First-principles data

Q: What does r²SCAN give for Rh6Sn5B2 in P-62m?
A: The cell volume per atom is 16.2 Å^3/atom.
Experiment gives it a volume of 15.92 Å³/atom (diffraction).

Task: estimate the r²SCAN result for the (118) surface of MgGaAl in I41/amd.
Answer: work function 3.78 eV